DFT results

When tetragonal perovskite PbTiO₃ is calculated with DFT (PBE), the static dielectric constant ε0 is 32.9. Experimentally, it has a static permittivity of 200 (ceramic, approximate).
We ran SevenNet-0 (machine-learned potential) on Ga1 In1 O2 in #160 (remark: doubtful: it includes the strain energy of another functional's geometry) and found that its heat of formation is -1.39 eV per atom.
When AgSe in F-43m is calculated with DFT (PBE), the heat of formation is 0.08 eV per atom.
We ran WC on Br1 Nb1 Sb1 in #156 (+0.5% biaxial strain in the (0001) plane) and found that its D(E) averaged from about 0.2 eV below to about 0.2 eV above EF is 0.710 states/eV per atom and its mean carrier speed at the Fermi energy is 3.457 10⁵ m/s.
When C1 N2 Ti4 in #139 is calculated with PET-MAD-S 1.6 (machine-learned potential) (remark: without LO-TO splitting), the highest Γ-point phonon frequency is 704 cm-1.
We ran PW91 on In1 Li2 Rh1 in #216 and found that its D(E) averaged from about 0.2 eV below to about 0.2 eV above EF is 0.369 states/eV per atom and its mean carrier speed at the Fermi energy is 7.341 10⁵ m/s.
When Ta2NbC3 in P-6 (on the lattice of Ta2NbN3) is calculated with DFT (PBE), the calculated VBM–CBM gap is 0.00 eV.
We ran DFT (PBE) on Hf1 O5 W1 in #107 (remark: doubtful) and found that its direction-averaged hole mass mh (harmonic mean) is 1.640 m0.
We ran DFT (LDA) on C in #227 (-2% uniaxial strain along [001]) and found that its volume is 5.4 Å³ per atom. Measurements on unstrained C (Fd-3m) find a volume of 5.67 Å³/atom (293 K, diffraction).
We ran r²SCAN+SOC on Cl6 K2 W1 in #225 and found that its calculated VBM–CBM gap is 0.00 eV.
We ran DFT (PBE) on Co1 Ni3 Si8 in #47 (+2% biaxial strain in the (001) plane) and found that its lowest optical phonon frequency at Γ (imaginary shown as negative) is 107.6 cm-1.
We ran MACE-MPA-0 (machine-learned potential) on Al1 As1 B2 P2 in #156 (+2% biaxial strain in the (10-10) plane) and found that its volume is 14.9 Å³ per atom.
We ran revTPSS on Ba2 O6 Ti1 Zr1 in #123 and found that its calculated lowest direct bandgap is 2.373 eV.
We ran GLLB-SC on Li6MgF8 in Fm-3m (+2% biaxial strain in the (110) plane) (remark: doubtful) and found that its direction-averaged hole mass mh (harmonic mean) is 1.181 m0.
When B1 Nb1 Ru1 in #189 (+3% uniaxial strain along [11-20]) is calculated with DFT (PBE), the volume is 12.5 Å³ per atom.
When C1 N1 Nb1 Ta1 in #25 (-1% uniaxial strain along [010]) is calculated with PET-OMat-S (machine-learned potential), the volume is 11.3 Å³ per atom.
We ran GFN1-xTB (tight binding) on As2 Ga3 P1 in #156 (P3m1 order with 17% unlike pairs) and found that its ΔE relative to the P63mc configuration is 2.546 meV atom⁻¹.
When Hf1 O3 Sr1 in #127 is calculated with DFT (r2SCAN), the total energy with respect to the I4/mcm structure is 6.51 meV atom⁻¹.
When Na1 P1 Sr1 in #189 (-0.5% biaxial strain in the (0001) plane) is calculated with PET-MAD-S 1.6 (machine-learned potential) (remark: without LO-TO splitting), the highest Γ-point phonon frequency is 255 cm-1.
When rutile TiO₂ in #136 (-1% uniaxial strain along [100]) is calculated with DFT (PBE), the strain energy Es is 0.478 meV atom⁻¹ and the axial stress under uniaxial loading (tensile positive) is -1.387 GPa.
When Al1 Ga1 N2 in #156 is calculated with HSE06@PBE, the calculated lowest direct bandgap is 4.219 eV.
When a freestanding sheet of As4 S3 Se3 (+2% uniaxial strain along a shortest lattice vector) is calculated with DFT (PBEsol) (remark: doubtful: it relaxed to a cell whose proportions differ from the given one's by over 8%), the calculated lowest direct bandgap is 1.959 eV.
We ran PBE+U on Fe1 In1 O7 Zn4 in #194 and found that its heat of formation is -1.79 eV per atom.
We ran rev-vdW-DF2 on Mo2 S1 Te3 in #156 (+2% biaxial strain in the (0001) plane) and found that its (0001) out-of-plane strain is -1.185 %.